Computed values

We ran r2SCAN meta-GGA on AgF3Pd (R-3c, no. 167) and found that its mass density is 6.49 g/cm³ and its cohesive energy is 3.24 eV atom⁻¹.
When CeInSc2 (P4/mmm, no. 123) is calculated with GGA-PBE, the magnetic moment per atom is 0.00 μB per atom.
When NaV(SO4)2 (C2/m) is calculated with r²SCAN+U, the cell volume per atom is 12.3 Å³/atom. When NaV(SO4)2 (C2/m) is measured, the volume is 12.30 Å³/atom (293 K, diffraction).
When FeTiF7 (Imma) is calculated with r²SCAN+U, the ΔHf is -3.12 eV atom⁻¹.
When K5Cu3Cl9 (I4mm) is calculated with r²SCAN+rVV10, the mass density is 2.77 g/cm³, the formation energy ΔEcp relative to the most competing phases is 25 meV atom⁻¹ and the cohesive energy is 3.32 eV atom⁻¹.
We ran r²SCAN+U linear response, Monte Carlo on KFePdF6 (F-43m) (transition: Curie) and found that its Curie temperature from linear-response exchange parameters is 520 K.
When MnRhSn (P6_3/mmc, no. 194) is calculated with r2SCAN meta-GGA, the magnetic moment per atom is 1.37 μB per atom.
When CoCs2F6Pd (Fm-3m, no. 225) is calculated with r²SCAN+rVV10, the calculated direct gap Eg^dir is 1.77 eV.
When AsClCu2O4 (P2_1/m, no. 11) is calculated with the filling of voids (a learned potential's choice of filling), the lithium atoms accommodated per host formula unit is 0.5.
When O5Ti3 (C2/m, no. 12) (compare: mixture) is calculated with DFT-LDA, the DFT-LDA bandgap Eg is 0.00 eV.
We ran r2SCAN meta-GGA on FeNi3O8Zn2 (C2/m, no. 12) and found that its mass density is 5.82 g/cm³, its formation energy ΔEcp relative to the most competing phases is 20 meV atom⁻¹, its cohesive energy is 4.52 eV atom⁻¹ and its DOS(EF) is 0.15 per eV per atom.
We ran HSE06 hybrid DFT on ThCr2Si2-type Co2Se2Tl and found that its calculated E_gap is 0.00 eV.
We ran r²SCAN+rVV10 on Bi2Br3CaI (P2_1/m, no. 11) and found that its cell volume per atom is 36.5 Å³/atom.
We ran r2SCAN meta-GGA on As2FeNi (Pmma, no. 51) and found that its incompressibility is 114 GPa.
We ran r2SCAN meta-GGA on Rb3S3Tb (C2/m, no. 12) (remark: 4f levels left out) and found that its calculated E_gap is 2.80 eV.
When Ag2F4MnO (P4/m, no. 83) is calculated with r²SCAN+U, the cell volume per atom is 13.6 Å³/atom.
We ran r2SCAN meta-GGA on Ca4AgZn4 (I4/mmm) and found that its magnetic moment per atom is 0.00 μB per atom.
When AuLi15Lu16O32 (Cm, no. 8) is calculated with HSE06 hybrid DFT, the magnetic moment per atom is 0.00 μB per atom.
We ran r²SCAN+rVV10 on Cl6Cs2GdLi (Fm-3m, no. 225) and found that its energy change on hydrolysis to give HCl is 0.31 eV per H₂O.
When bcc Se (Im-3m, no. 229) is calculated with GGA-PBE, the mass density is 6.45 g/cm³, the formation energy ΔEcp relative to the most competing phases is 598 meV atom⁻¹, the cohesive energy is 2.03 eV atom⁻¹ and the DOS(EF) is 0.77 per eV per atom. Measurements on Se (P3121) find a cohesive energy of 54.3 kcal/mol. Measurements on Se (phase not stated) find a density of 4.79 g/cm³ (given as specific gravity).
When LaCdAlS4 (I-4) is calculated with HSEsol, the magnetic moment per atom is 0.00 μB per atom.
When rutile F2Mn is calculated with HSE06 hybrid DFT, the calculated direct gap Eg^dir is 4.86 eV. Experiment gives it a band gap of 9.0 eV (rutile).
When wurtzite MnO (P63mc) is calculated with r2SCAN meta-GGA, the maximum eigenvalue of the hole effective-mass tensor is 25.23 m_0, the m*_DOS,h is 14.98 m_0, the splitting between the top two valence bands at the VBM is 0.11 eV and the minimum splitting between the top two valence bands near the VBM is 0.00 eV.
We ran r2SCAN meta-GGA on Ir5Y (P6/mmm, no. 191) and found that its shear modulus of elasticity is 105 GPa and its E is 276 GPa.
When Sr2CuO2Cl2 (I4/mmm) (double counting: following, kelvin: 600) is calculated with PBEsol+DMFT at 600 K, paramagnetic, the largest long-lived local moment along one axis in paramagnetic DMFT is 0.8 μB and the largest unscreened (instantaneous) local moment along one axis within DMFT is 0.92 μB.
We ran GGA-PBE on Ag3Cs4F12Sr (Im-3, no. 204) and found that its cell volume per atom is 19.9 Å³/atom.
We ran r²SCAN+U on Pb2Fe5O9 (C2/m) and found that its maximum atomic magnetic moment μ_max is 3.93 μB, its magnetization is 0.00 T and its FM stabilisation energy against the most favourable competing order is -157.4 meV per magnetic atom.
We ran r2SCAN meta-GGA on Pd3SiSr2 (R-3m, no. 166) and found that its ΔHf is -0.68 eV atom⁻¹.
We ran r²SCAN+U on Ba2CoO6Te (Fm-3m, no. 225) and found that its magnetic moment per atom is 0.00 μB per atom.
When CoNi2Ti (P6_3/mmc, no. 194) is calculated with r2SCAN meta-GGA, the maximum atomic magnetic moment μ_max is 1.10 μB, the magnetization is 0.22 T, the magnitude of the spin polarization at the Fermi level is 82 % and the FM stabilisation energy against the most favourable competing order is 17 meV per magnetic atom.
We ran QSGW on BLiO8S2 (P-4, no. 81) and found that its calculated E_gap is 12.25 eV.
We ran HSE06 hybrid DFT on H4K2PtRb2 (I4/mmm, no. 139) and found that its calculated direct gap Eg^dir is 2.05 eV.